Simulation summary

r²SCAN gives hexagonal AlInZn₄O₇ (#194) a volume of 11.5 Å³ per atom.

PET-MAD-S 1.6 (machine-learned potential) gives orthorhombic ZnCd₂Te₃ (#44) (under biaxial strain of -2% in the (010) plane) (remark: without LO-TO splitting) a highest zone-center phonon of 178 cm⁻¹.

r²SCAN predicts that orthorhombic TiTa₂C₃ (#71) has a density of states within about 0.2 eV of the Fermi level of 0.291 states/eV per atom.

GFN1-xTB (tight binding) predicts that titanium dioxide-B (under biaxial strain of +0.8% in the (001) plane) (remark: doubtful) has an electron effective mass of 2.55 electron masses. When unstrained TiO2 (anatase, I41/amd) is measured, the electron mass is 1 m_e (approximate).

optB88-vdW gives orthorhombic tantalum pentoxide (#65) (under biaxial strain of -1% in the (100) plane) a volume of 13.6 Å³ per atom. As measured, unstrained Ta2O5 (Pmmm) has a volume of 12.73 Å³/atom (diffraction).

PBE predicts that SnOS (P213) has a volume of 16.3 Å³ per atom.

revPBE gives a sheet of BiSbSTe2 (-0.5% biaxial strain in its plane) an electron affinity of 4.24 eV.

r²SCAN predicts that trigonal GaGe₂SbSe₅ (#156) (remark: doubtful: the gap is so narrow that the bands may be crossed or inverted) has a calculated smallest direct gap of 0.470 eV.

PBE0@PBE predicts that monoclinic ordered ZnGa₀.₅Al₁.₅O₄ (#8) has a calculated band gap of 5.19 eV.

r²SCAN predicts that LaInN2 (P4/mmm) has a lattice constant a of 3.587 Å, a lattice constant c of 4.977 Å, a density of 7.304 g/cm³, a mean distance to the nearest neighbour of 2.489 Å, a shortest distance from In to its first shell of neighbours of 2.489 Å and a longest distance from In to its first shell of neighbours of 2.537 Å.

PBE gives WC-type MoN (P-6m2) (-3% biaxial strain in the (0001) plane) a calculated band gap of 0.00 eV. Measurements on unstrained MoN (hexagonal, ordered, P63mc) find a band gap of 0 eV (a metal, no gap).

PBEsol predicts that tetragonal CdCuO₂ (#129) (in the CuZnO₂ lattice) has a mean distance to the nearest neighbour of 2.056 Å and a mean distance from the Cd site to its 4 nearest neighbours of 2.159 Å.